{"formula": "GeZnTe₂", "sg": "I4/mcm", "xc": "GGA-PBE", "volume [Å³/atom]": 27.4}
{"formula": "TiN", "xc": "WC", "volume [Å³/atom]": 9.3, "observed": "volume 9.49 Å³/atom (diffraction)"}